{"formula": "tetragonal InMg₂Rh₃", "sg": "P4/mmm", "xc": "r²SCAN", "K_0 [GPa]": 140}
{"formula": "monoclinic BiS₃ScSe₂Sn₂", "sg": "Cm", "case": "+1.2% biaxial strain in the (001) plane", "xc": "WC", "theoretical bandgap [eV]": 0.57}
{"formula": "V2Ti3Si4", "sg": "P21/c", "case": "+1.5% biaxial strain in the (001) plane", "xc": "PET-OMat-S (machine-learned potential)", "atomic volume [Å3/atom]": 14.8}
{"formula": "orthorhombic AgS₃SnTl", "sg": "Cmcm", "case": "+0.8% biaxial strain in the (001) plane", "xc": "r²SCAN", "unit-cell parameter a [Å]": 3.893, "b [Å]": 14.25, "lattice constant c [Å]": 10.52, "mass per unit volume [g/cm3]": 6.002, "average nearest-neighbor distance [Å]": 2.527, "min. Sn–1NN distance [Å]": 2.614}
{"formula": "orthorhombic ordered ZnPbS₀.₅SeTe₀.₅", "sg": "Amm2", "xc": "r²SCAN", "remark": "doubtful", "average electron effective mass [m₀]": 0.35}
{"formula": "C54 titanium digermanide", "case": "-0.5% biaxial strain in the (010) plane", "experiment": "unstrained TiGe2 (Fddd): volume 15.97 Å³/atom (diffraction)", "xc": "r²SCAN+SOC", "atomic volume [Å3/atom]": 15.7}
{"formula": "ε-iron", "case": "spins up-up-down", "experiment": "Fe (Im-3m): band gap 0 eV (a metal, no gap)", "xc": "PBEsol", "theoretical bandgap [eV]": 0.00}
{"formula": "tetragonal Al₄CoNiW₂", "sg": "P4mm", "xc": "PBEsol", "average DOS within approximately ±0.2 eV of the Fermi level [states/eV per atom]": 0.553, "G_VRH [GPa]": 84.60, "E_Hill [GPa]": 221.8, "elastic stiffness constant C11 [GPa]": 371.0, "elastic stiffness constant C12 [GPa]": 92.55, "elastic stiffness constant C13 [GPa]": 147.3}